compound	symmetry	system	measured	theory	result
Bi$_2$FeO$_6$Ru	R-3m	-	-	PBEsol+U	near-Fermi-level density of states (DOS, window half-width ≈ 0.2 eV) 0.307 states/eV per atom; electron spin polarization in an energy window around E$_F$ -95.33 %; largest atomic spin magnetic moment 4.191 Bohr magnetons
CoPd$_2$Pt$_2$	I4/mmm	-	-	GGA-PBEsol	elastic stiffness constant C$_{13}$ 187.8 GPa; elastic stiffness constant C$_{33}$ 312.4 GPa; elastic stiffness constant C$_{44}$ 109.9 GPa; largest atomic spin magnetic moment 1.960 Bohr magnetons; magneto-crystalline anisotropy energy per atom (positive values indicate an easy axis) 0.691 meV atom⁻¹; magnetocrystalline anisotropy energy density (positive for an easy axis) 7.923 MJ/m³
Al$_2$Ga$_5$Sb$_7$	I-4m2	uniaxial strain ε = +2.4% along [001]	-	LAK	theoretical min. direct gap 0.859 eV
krypton	Im-3m	-	Kr (Fm-3m): band gap = 11.6 eV (exciton series limit in absorption and reflection)	PBEsol+D3(BJ)-ATM	theoretical min. direct gap 7.147 eV
Br$_6$CdCrK	P312	-	-	HSE06	volume per atom 33.6 Å³ per atom
Au$_2$Nb$_5$	I4/mmm	-	-	GGA-PBEsol	near-Fermi-level density of states (DOS, window half-width ≈ 0.2 eV) 0.956 states/eV per atom
Co4AgPd	P4/mmm	-	-	GGA-PBEsol	volume per atom 12.2 Å³ per atom
Na2CN2	C2/m	-	-	SCAN0	theoretical min. direct gap 5.339 eV